Computed values

Crystal, Space group, System, experiment, Theory, Remark, Result
Sr2ZnF6, I4/mmm, -, -, HSE06, -, average volume per atom 14.0 Å³ per atom
C3H3N7S3, "P-1, triclinic", -, -, HSE06+D3(BJ), -, calculated lowest direct bandgap 1.766 eV
ordered Si0.75Ge0.25C, "Cm, monoclinic", "ordered, space group Cm, 33% unlike pairs", -, PET-MAD-S 1.6 (machine-learned potential), -, average volume per atom 10.7 Å³ per atom
Na2SbScTe4, "P2/m, monoclinic", -, -, PET-OMat-S (machine-learned potential), -, modulus of rigidity (Hill average) 17.09 GPa; E_Hill 42.94 GPa; Poisson's ratio (Hill) 0.257; polycrystalline longitudinal sound velocity 3.284 km/s; transverse wave speed cT in a polycrystalline solid 1.879 km/s; Debye temperature (elastic) 197.8 K
BaFeMnP2, "I-4m2, tetragonal", -, -, HSE06, -, calculated bandgap energy 0.00 eV
GeNiO3, "R32, rhombohedral", "ordered, space group R32, 75% unlike pairs", -, N12, -, largest atomic spin magnetic moment 1.503 μ_B
diyttrium carbide electride, "R-3m, rhombohedral", +0.75% (10-10) biaxial strain, "unstrained Y2C (R-3m): a = 3.625, c = 17.964 Å (diffraction)", r2SCAN, -, lattice parameter c 18.50 Å; mass density 4.486 g cm⁻³; average distance from each atom to its closest neighbor 2.483 Å; shortest C–neighbor distance in the first coordination shell 2.483 Å; longest C–X distance (X = first-shell neighbor) 2.496 Å; (10-10) out-of-plane strain -0.344 %
AuCdF5, "P-1, triclinic", fixed CaAuF5 cell, -, MVS, doubtful, harmonic mean of the directional hole effective masses 1.794 m_0
C32H16O6, "P21/c, monoclinic", external pressure of 1 GPa, C32H16O6 (P21/c) at ambient pressure: volume 10.56 Å³/atom (diffraction), HSE06+D3(BJ), -, average volume per atom 9.5 Å³ per atom
BiPbRb, "P63mc, hexagonal", -, -, SevenNet-0 (machine-learned potential), without LO-TO splitting, highest Γ-point phonon frequency 94 1/cm
A15 CoV3, -, "ε_[110] = +2%, uniaxial", -, r2SCAN, -, "ΔE vs. the undeformed cell 4.196 meV/atom; uniaxial stress (+ tensile, − compressive) 5.447 GPa"
Ga2GeTe, "Aem2, orthorhombic", -, -, r2SCAN, -, calculated bandgap energy 0.31 eV